crystal  symmetry  system  measured  functional  result
orthorhombic Mn5Co6Ga  Cmmm  -  -  PBEsol  unit-cell edge length a 3.969 Å; b lattice parameter 11.92 Å; c-axis length 5.636 Å; crystallographic density Dx 8.691 g cm⁻³; mean NN distance 2.414 Å
monoclinic Ag2ScAlO4  P2/m  -  -  HSE06  unit-cell edge length a 5.302 Å; b lattice parameter 3.053 Å; c-axis length 6.389 Å; crystallographic density Dx 5.886 g cm⁻³; mean NN distance 1.990 Å; conventional unit cell angle β 106.4 °
tetragonal Mg4CuGa  I422  at 4 GPa  -  r2SCAN  unit-cell edge length a 6.446 Å; c-axis length 5.104 Å; crystallographic density Dx 3.609 g cm⁻³; mean NN distance 2.671 Å; minimum distance from Ga to its nearest neighbors 2.552 Å; largest Ga–ligand distance in the first coordination shell 2.731 Å
triclinic C18H4Cl4N4S4  P-1  at 0.5 GPa  C18H4Cl4N4S4 (P-1): a = 6.1, b = 7.63, c = 10.25 Å (single crystal, single-crystal X-ray diffraction, on the paper's own axes)  HSE06+D3  unit-cell edge length a 6.077 Å; b lattice parameter 7.801 Å; c-axis length 10.24 Å; crystallographic density Dx 1.955 g cm⁻³; mean NN distance 1.365 Å; minimum distance from Cl to its nearest neighbors 1.705 Å